Formula  Space group  Case  measured  Functional  Remark  Result
Ca2NiP  Amm2, No. 38  -  -  DFT (r2SCAN)  -  λ_e-ph 0.483; conduction-electron mean free path at 300 K 3.473 nm
Ca3In3S3I2Cl  Cm  -  -  hybrid DFT (HSE06)  doubtful: it includes the strain energy of another functional's geometry  mixing energy relative to CaInSCl and CaInSI in the R3m structure -0.400 meV/atom
YNiB2  Amm2  +1.5% uniaxial strain along [100]  -  CHGNet 0.3.0 (machine-learned potential)  -  frequency of the lowest Γ-point optical mode (negative values denote imaginary frequencies) 102.8 cm^-1
MgAg2SnSe4  I-42m, No. 121  -  -  PET-OMAD-S (machine-learned potential)  -  K_0 50 GPa
Nb4W  I4/m, No. 87  ε_biax = -0.75% in the (001) plane  -  DFT (r2SCAN)  -  density of states N(E) averaged over approximately E_F ± 0.2 eV 1.103 states/eV per atom; elastic strain energy 1.326 meV/atom; mean in-plane stress (negative in compression) -1.938 GPa
Cs2TlTaSe4  I-42m, No. 121  -  -  DFT (r2SCAN)  -  formation energy from the elements -1.16 eV per atom
Mo2VC  P63/mmc, No. 194  -  -  DFT (r2SCAN)  -  ρ_calc 8.036 g/cm3; mean nearest-neighbour (NN) spacing 2.279 Å; a-axis length 2.984 Å; lattice parameter c 13.66 Å; mean distance d_avg of the 3 nearest atoms from the Mo site 2.107 Å
CaLaNS  R3m, No. 160  -  -  PET-MAD-S 1.6 (machine-learned potential)  -  frequency of the lowest Γ-point optical mode (negative values denote imaginary frequencies) 119.7 cm^-1; average κ_L at 300 K 5.510 W/(m·K); lattice thermal conductivity κ_⊥ (normal to c) at 300 K 5.559 W/(m·K); κ_ph ∥ c at 300 K 5.411 W/(m·K); orientation-averaged phonon thermal conductivity at 300 K for isotopically pure material 5.532 W/(m·K)
CdSn2Se2Te  P3m1, No. 156  ε_biax = +3% in the (0001) plane  -  hybrid DFT (HSE06)  -  theoretical minimum vertical band gap 0.433 eV; elastic strain energy 10.98 meV/atom; mean in-plane stress (negative in compression) 2.089 GPa
cesium calcium iodide (CsCaI3)  Cmcm, No. 63  -  -  hybrid DFT (HSE06)  without LO-TO splitting  ω_max(Γ) 182 cm^-1
BePb3S4  I-42m  -  -  DFT (r2SCAN)  -  formation energy from the elements -0.55 eV per atom
MnZnCo2Se4  P-42m, No. 111  -  -  DFT (r2SCAN)  doubtful: the cells may be in different spin or electronic states, so their differences needn't come from the stated change  magnetic moment per atom 1.37 μB/atom
titanium digermanide (TiGe2)  P6222, No. 180  -  -  hybrid DFT (HSE06)  -  frequency of the lowest Γ-point optical mode (negative values denote imaginary frequencies) 106.5 cm^-1
Ti4GaSi  I422, No. 97  -  -  BEEF-vdW  -  formation energy from the elements -0.47 eV per atom
B5P2As2Sb  Imm2, No. 44  -  -  PET-OMAD-S (machine-learned potential)  -  θ_D^el 651.9 K
SrMgAsI  R-3m, No. 166  -  -  r²SCAN+D3(BJ)  -  direction-averaged hole mass m_h (harmonic mean) 0.556 m_0
Zr3GeO8  I-42m  -1% biaxial strain in the (110) plane  unstrained Zr3GeO8 (I-42m): volume = 10.91 Å³/atom (diffraction)  DFT (PBEsol)  -  atomic volume 10.7 A^3/atom
Rh4Ni  I4/m, No. 87  -  -  hybrid DFT (HSE06)  -  density of states N(E) averaged over approximately E_F ± 0.2 eV 0.998 states/eV per atom
ordered Ba0.5Sr2.5SiO5  Fmm2, No. 42  (001) biaxial strain, ε_∥ = -3.6%, ε_⊥ = 0  -  evGW@r²SCAN  -  theoretical minimum vertical band gap 6.379 eV
CsTlBr2  R-3m  -  -  PET-OMAD-S (machine-learned potential)  without LO-TO splitting  ω_max(Γ) 88 cm^-1
Ga3P2Sb  Cm, No. 8  -  Ga3P2Sb (alloy, F-43m): band gap = 1.7 eV (film, spectroscopic ellipsometry)  r²SCAN+SOC  -  theoretical energy band gap 0.22 eV
RbMgTlF4  I4mm, No. 107  ε_biax = +1.2% in the (001) plane  -  r²SCAN+D4  -  theoretical energy band gap 4.71 eV
A15 Nb3Ir  -  ε_biax = -0.5% in the (001) plane  -  AM05  -  density of states N(E) averaged over approximately E_F ± 0.2 eV 0.676 states/eV per atom; elastic strain energy 1.509 meV/atom; mean in-plane stress (negative in compression) -2.683 GPa
B19 TiPt  Pmma, No. 51  (001) biaxial strain, ε_∥ = +2%, ε_⊥ = 0  -  EAM (force field)  without LO-TO splitting  ω_max(Γ) 228 cm^-1